| Compound | Space group | System | experiment | Functional | Remark | Result |
|---|---|---|---|---|---|---|
| NiWSe$_4$ | #13 | - | - | TPSS | - | DOS within ~0.4 eV of E$_F$ 0.654 states/eV per atom |
| Sr$_4$Zn | #139 | - | - | MS-PBEl | - | DOS within ~0.2 eV of E$_F$ 0.922 states/eV per atom |
| Cu3SbTe4 | I-42m | - | - | r²SCAN | - | DOS within ~0.2 eV of E$_F$ 0.295 states/eV per atom |
| MgCN$_2$ | #166 | - | - | HSE12 | - | calculated E$_g$ (direct) 6.273 eV |
| ZnGeTeO$_6$ | #149 | - | - | r²SCAN | - | formation energy from the elements -1.4 eV/atom |
| Nb3Mo2Ru | P4/mmm | on the lattice of V3Mo2Ru | - | r²SCAN | - | (ρλ)_c 10.03 10⁻¹⁶ Ω m² |
| ordered AlAs$_{0.4}$P$_{0.6}$ | #160 | - | - | PET-OMat-S (machine-learned potential) | - | lowest ω$_{opt}$(Γ) (< 0 if imaginary) 57.64 cm^-1 |
| GaAl$_2$N$_3$ | #129 | pressure: 10 GPa | GaAl2N3 (alloy, P63mc): refractive index 2.174 (film, in the basal plane, prism coupling at 632.8 nm) | HSE06+BSE | - | refractive index n at 589 nm with electron-hole interaction 2.309 |
| RbMgBiBr$_6$ | #149 | - | - | PET-OMat-S (machine-learned potential) | without LO-TO splitting | maximum zone-center phonon frequency (no LO-TO splitting) 225 cm^-1 |
| Sr$_4$Zr$_3$PbO$_{12}$ | #229 | - | - | GGA-PBEsol | - | average electron effective mass 0.36 m_e |
| Sn7GeAs8Se8 | P2 | at 4 GPa | - | LDA (VWN) | - | calculated energy band gap 0.8 eV |
| Ga2BP3 | P3m1 | - | - | r²SCAN | - | cell parameter a 3.647 Å; c lattice constant 9.030 Å; calculated density 3.882 g/cm³; average distance from each atom to its closest neighbor 2.162 Å; min. P–1NN distance 1.960 Å; maximum first-shell P–neighbour separation r$_{max}$ 2.348 Å |
| Ca$_2$SnGeCl$_8$ | #2 | - | - | rVV10 | - | average electron effective mass 0.73 m_e |
| YSc2InN4 | Pmm2 | -1% biaxial strain in the (010) plane | - | optPBE-vdW | - | V/N 13 Å³/atom |
| MgCuF$_4$ | #14 | - | - | PBEsol+SOC | - | maximum local spin moment 0.724 Bohr magnetons; maximum magnitude of the site-projected orbital moment 0.077 Bohr magnetons |
| LuHfZr$_2$ | #65 | - | - | GGA-PBEsol | - | lowest ω$_{opt}$(Γ) (< 0 if imaginary) 34.95 cm^-1; electron-phonon mass enhancement parameter λ 1.356; electron MFP at 300 K 1.847 nm |
| Zn$_2$HfSnO$_6$ | #146 | - | - | GW (G0W0 from PBEsol) | - | calculated energy band gap 4.1 eV |
| Co$_2$B | #140 | - | - | CHGNet 0.3.0 (machine-learned potential) | - | lowest ω$_{opt}$(Γ) (< 0 if imaginary) -542.6 cm^-1 |
| Ca$_2$OsO$_6$ | #147 | - | - | r²SCAN | - | static ε$_r$ 31 |
| chalcopyrite ZnSnN2 | I-42d | +0.5% biaxial strain in the (001) plane | - | r²SCAN | - | energy relative to the unstrained structure 0.354 meV atom⁻¹; ⟨σ$_∥$⟩ (tension positive) 0.837 GPa |
| MgLaAuP2 | P3m1 | - | - | GGA-PBEsol | - | stiffness matrix element C13 51.30 GPa; stiffness matrix element C33 135.2 GPa; stiffness matrix element C44 32.70 GPa; VRH Poisson's ratio 0.284; polycrystalline P-wave velocity 4.617 km/s; transverse elastic wave velocity in the polycrystal 2.534 km/s |
| CdGa2Se3Te | P1 | - | - | r²SCAN | - | cell parameter a 5.881 Å; cell length b 5.979 Å; c lattice constant 6.848 Å; calculated density 5.257 g/cm³; average distance from each atom to its closest neighbor 2.489 Å; mean nearest-neighbour (NN) distance of gallium for a coordination number of 4 2.478 Å |
| NiCoAl | Cmcm | - | - | GGA-PBEsol | - | polycrystalline P-wave velocity 6.188 km/s; transverse elastic wave velocity in the polycrystal 2.953 km/s; Debye temperature Θ$_D$ from the average sound velocity 441.0 K |
| HfTiN$_2$Br$_2$ | #10 | - | - | DFT-LDA | doubtful: it includes the strain energy of another functional's geometry | formation energy from the elements -1.9 eV/atom |